Calculated properties

rev-vdW-DF2 gives NbS₂ (niobium disulfide) (R3m) a cell volume per atom of 18.9 A^3/atom.

MACE-MPA-0 (machine-learned potential) predicts that HfTiVTa₂C₅ (Pm) ((001) in-plane biaxial strain of +1.6%) has a cell volume per atom of 11.1 A^3/atom.

PET-OMAD-S (machine-learned potential) predicts that ZrIr2Pt (P4/mmm) has a cell volume per atom of 15.4 A^3/atom.

PET-MAD-S 1.6+D3(BJ) (machine-learned potential) predicts that C₄H₈N₂O₂Se (P1̄) (-1.5% [010] uniaxial strain) has a cell volume per atom of 9.6 A^3/atom.

GGA-PBEsol gives Ba₃Zr₂O₇ (I4/mmm) a cell volume per atom of 15.8 A^3/atom.

HSE06 predicts that Cs₂YScSe₄ (P3̄m1) ((112̄0) in-plane biaxial strain of +2.4%) has a cell volume per atom of 31.8 A^3/atom.

r²SCAN predicts that Nb₃Pd₂ (I4/mmm) has a cell volume per atom of 16.5 A^3/atom.

GGA-PBEsol gives AlAg₅Zn₂ (I4/mmm) a cell volume per atom of 15.8 A^3/atom.

vdW-DF2 gives Ti₂NbWCo₄Al₄ (Cm) a cell volume per atom of 14.5 A^3/atom.

r²SCAN predicts that InN (R3m) has a cell volume per atom of 15.7 A^3/atom. Experiment gives InN (P63mc) a volume of 15.39 Å³/atom (diffraction).

EAM (force field) gives Ti₃Mo₅ (Imm2) a cell volume per atom of 16.2 A^3/atom.

GGA-PBEsol predicts that Ag₂TiS₃ (Cmc2₁) has a cell volume per atom of 20.8 A^3/atom.

GGA-PBEsol gives TaCo₂Al₅ (I4/mmm) (pressure: 6 GPa) a cell volume per atom of 13.0 A^3/atom.

r²SCAN predicts that Sr3Ca3Zn2 (P2/m) has a cell volume per atom of 37.6 A^3/atom.

MACE-MPA-0 (machine-learned potential) gives ScWCr (Imma) a cell volume per atom of 16.7 A^3/atom.

PET-OMAD-S (machine-learned potential) gives La₃Pt₃InGaSn (Pm) a cell volume per atom of 22.5 A^3/atom.